Li<sub>2</sub>Pt<sub>3</sub>B (space group P4<sub>3</sub>32)
functional: PBE+D3
cell volume per atom: 12.8 Å^3/atom
experiment: volume = 12.84 Å³/atom (diffraction)

YAG (yttrium aluminium garnet)
functional: vdW-DF3-opt2
bulk modulus: 179 GPa
experiment: bulk modulus = 185 GPa (single crystal, 295 K, from measured single-crystal elastic constants)

Ni2B (space group I4/mcm)
functional: PBE0
formation energy per atom: -0.20 eV atom⁻¹
experiment: formation enthalpy = -63.8 kJ/mol, or -0.22 eV/atom (tetragonal, 298 K)

antifluorite Mg2Sn (space group Fm-3m)
functional: r2SCAN
unit cell dimension a: 6.761 Å
experiment: a = 6.765 Å (300 K)